formula & space group & case & experiment & functional & volume per atom [Å³ per atom] \\
\hline
ScHfBi & I4/mmm & - & - & DFT (PBEsol) & 23.2 \\
Sr$_3$Al & P4/mmm & - & - & DFT-LDA & 37.4 \\
Y$_2$Pd$_{12}$BiAs & I4/mmm & - & - & SevenNet-0 (machine-learned potential) & 17.3 \\
Rb$_2$PuO$_2$Cl$_4$ & C2/m & (001)-plane biaxial strain: +1.6% & unstrained Rb2PuO2Cl4 (C2/m): volume 26.12 Å³/atom (100 K, diffraction) & DFT (PBEsol) & 26.7 \\